Within r2SCAN meta-GGA, C<sub>19</sub>Sc<sub>10</sub>V<sub>10</sub> (R-3m) is found to have an atomic volume of 11 Å³/atom.

Within r2SCAN+rVV10, CrGeO<sub>5</sub> (Pc) is found to have an atomic volume of 10 Å³/atom.

Sb<sub>2</sub>Sc<sub>5</sub>Si<sub>2</sub> (Cmce) was studied in r2SCAN meta-GGA, where its atomic volume equals 22 Å³/atom.

Bi<sub>3</sub>NbO<sub>7</sub> (C222<sub>1</sub>) was studied in HSE06 hybrid DFT, where its atomic volume equals 15 Å³/atom.

Within r2SCAN meta-GGA, NbPt<sub>6</sub>Ti<sub>2</sub> (Immm) is found to have an atomic volume of 15 Å³/atom.

Au<sub>5</sub>Ba<sub>3</sub>Mg (Pnma) was studied in r2SCAN meta-GGA, where its atomic volume equals 29 Å³/atom.

Within r2SCANh, Tl4Sr8Nb11MoO39N (P1) is found to have an atomic volume of 15 Å³/atom.

O<sub>25</sub>P<sub>6</sub>Si<sub>2</sub>Sn<sub>3</sub> (R-3) was studied in r2SCAN meta-GGA, where its atomic volume equals 14 Å³/atom.

Within r2SCAN meta-GGA, Al<sub>4</sub>CoCu<sub>3</sub> (P4/mmm) is found to have an atomic volume of 13 Å³/atom.

In<sub>3</sub>Ir (Pnma) was studied in r2SCAN meta-GGA, where its atomic volume equals 21 Å³/atom.

La16AgBiIn14O48 (P-1) was studied in r2SCANh, where its atomic volume equals 14 Å³/atom.

Hf<sub>4</sub>Pd<sub>7</sub>Zn<sub>4</sub> (P-43m) was studied in r2SCAN meta-GGA, where its atomic volume equals 17 Å³/atom.

NaTaNb12O33 (Pmmm) was studied in r2SCAN meta-GGA, where its atomic volume equals 15 Å³/atom.

Ir<sub>5</sub>NbSn<sub>2</sub> (Cmmm) (spin-restricted) was studied in r2SCAN meta-GGA, where its atomic volume equals 19 Å³/atom.

BiNaO<sub>5</sub>Si (Pna2<sub>1</sub>) was studied in r2SCAN meta-GGA, where its atomic volume equals 15 Å³/atom.

Within r2SCAN meta-GGA, RbAu (Pm-3m) is found to have an atomic volume of 34 Å³/atom. Measurements on RbAu (Pm-3m) find a volume of 34.64 Å³/atom (diffraction).

BiGe<sub>3</sub>Th<sub>4</sub> (R-3m) was studied in r2SCAN+rVV10, where its atomic volume equals 29 Å³/atom.

La<sub>12</sub>O<sub>24</sub>Sn<sub>2</sub>VY (R-3) was studied in r2SCAN meta-GGA, where its atomic volume equals 17 Å³/atom.

Zr3Ta6PbSnC7 (P3m1) was studied in r2SCAN meta-GGA, where its atomic volume equals 14 Å³/atom.

Pd<sub>5</sub>Rh<sub>3</sub>TeZn<sub>6</sub> (Pmm2) was studied in r2SCAN meta-GGA, where its atomic volume equals 15 Å³/atom.

NbMo2O6 (P42/mnm) was studied in r2SCAN+rVV10, where its atomic volume equals 11 Å³/atom.

Within r2SCAN+rVV10, RbCdBrCl2 (P4/mbm) is found to have an atomic volume of 29 Å³/atom.

Within r2SCAN+rVV10, Ba<sub>5</sub>BiCu<sub>2</sub>Sr<sub>2</sub> (Cmc2<sub>1</sub>) is found to have an atomic volume of 43 Å³/atom.

AgHfPt<sub>6</sub> (R-3m) was studied in r2SCAN meta-GGA, where its atomic volume equals 16 Å³/atom.

Within HSE06+D3, P<sub>2</sub>Se<sub>6</sub>Sn<sub>2</sub> (R-3) is found to have an atomic volume of 26 Å³/atom. In experiments on P2Se6Sn2 (P21/c), the volume is 25.25 Å³/atom (diffraction).

Be<sub>2</sub>Cs<sub>2</sub>Te<sub>4</sub>Zn (Ibam) was studied in r2SCAN+rVV10, where its atomic volume equals 32 Å³/atom.

Bi<sub>2</sub>NiO<sub>6</sub> (P321) was studied in r2SCAN+U, where its atomic volume equals 13 Å³/atom.

Within r2SCAN meta-GGA, HgTe<sub>4</sub>Zn<sub>3</sub> (I-42m) is found to have an atomic volume of 30 Å³/atom.

Within r2SCAN meta-GGA, B<sub>12</sub>HLa<sub>2</sub> (P4/mmm) is found to have an atomic volume of 10 Å³/atom.

Within r2SCAN meta-GGA, NdHF10B2 (#11) is found to have an atomic volume of 12 Å³/atom.

Within r2SCAN meta-GGA, Ag<sub>2</sub>Ge<sub>13</sub>O<sub>24</sub> (P2<sub>1</sub>/c) is found to have an atomic volume of 10 Å³/atom.

Within r2SCAN+rVV10, Al<sub>2</sub>AsRb<sub>3</sub>Se<sub>3</sub> (Pnma) is found to have an atomic volume of 31 Å³/atom.